Calculated properties

Within r²SCAN, LiNiO2 (space group C2/c) is found to have a computed energy gap of 0.00 eV. Experiment gives LiNiO2 (R-3m) a band gap of 0.4 eV (powder).
Within HSE, AgAs2LiMn2 (space group P4/nmm, no. 129) is found to have an E_f of -0.51 eV atom⁻¹.